| compound | space group | system | method | remark | result | lab value |
|---|---|---|---|---|---|---|
| LiAsCl6 | R-3 | - | LDA | - | mean atomic volume 20 A^3/atom | - |
| hexagonal molybdenum phosphide | - | ε_biax = +4.5% in the (10-10) plane, all other strains zero | r2SCAN | without LO-TO splitting | highest optical phonon frequency at Γ 358 cm^-1 | unstrained MoP (P-6m2): highest zone-centre phonon = 409 cm⁻¹ (single crystal, Raman at room temperature) |
| ZrTiC2 | P4/mmm | - | PBE | - | mean atomic volume 12 A^3/atom | - |
| GaAl2PN4 | I-42m | lattice fixed to that of GaAl2BN4 | r2SCAN | - | density of states within about 0.2 eV of the Fermi energy 0.279 states/eV per atom | - |